DFT-HSE06 gives Rb2Sb2STeSe2 in P1 a computed band gap of 1.98 eV.

As measured, unstrained Si3N4 (P31c) has an optical gap of 5.6 eV (powder, diffuse reflectance edge). r²SCAN+D3(BJ)-ATM predicts that alpha-Si3N4 in P31c (+6.75% shear strain between [0001] and [11-20]) has a computed band gap of 5.09 eV.

When BN (P63/mmc) is measured, the band gap is 6.4 eV (hexagonal, approximate). DFT (LDA) gives h-BN a computed band gap of 4.02 eV.

DFT-PBEsol predicts that Al2BiSbTe4 in P2/m (at 1 GPa) has a computed band gap of 0.00 eV.

DFT-r2SCAN predicts that Zr2C in P-31m has a computed band gap of 0.00 eV.

DFT-HSE06 predicts that HfTiSe4 in Pmn21 (on the lattice of HfTiS4) has a computed band gap of 0.00 eV.

TPSS predicts that Pd1 Pt3 Si2 Y2 in P3m1 (cell parameters taken from Y2Pt3PdGa2) has a computed band gap of 0.00 eV.

When N1 Nb1 (phase not stated) is measured, the band gap is 0 eV (a metal, no gap). DFT (LDA) predicts that N1 Nb1 in Cm has a computed band gap of 0.00 eV.

HSE06+D3(BJ) predicts that Bi1 S4 Sb3 Se1 Te1 in Cm has a computed band gap of 0.75 eV.

DFT-HSE06 predicts that Sc2S2Te in P-3m1 has a computed band gap of 1.64 eV.

DFT-PBEsol predicts that Ag1 Hg2 In1 Se4 in I-42m has a computed band gap of 0.00 eV.

As measured, unstrained ZnO (P63mc) has a band gap of 3.34 eV. DFT-HSE06 gives rock-salt ZnO ((110) biaxial strain, ε_∥ = +1.5%, ε_⊥ = 0) a computed band gap of 2.31 eV.

GW (G₀W₀@r²SCAN) gives Hf1 S4 Sn1 in P2/m a computed band gap of 1.00 eV.

DFT-PBEsol gives Mg2 S2 Se1 Zn1 in Cmc21 a computed band gap of 2.63 eV.

Experiment gives unstrained GaAs (zincblende, F-43m) a band gap of 1.42 eV (297 K, earlier measurement quoted from literature). rMGGAC gives 2H-GaAs (+3% biaxial strain parallel to (11-20)) (remark: doubtful: the run may have ended in a false, metastable or unconverged electronic or spin state) a computed band gap of 1.77 eV.

DFT-r2SCAN gives Al2 As1 Bi2 In1 in P3m1 a computed band gap of 0.00 eV.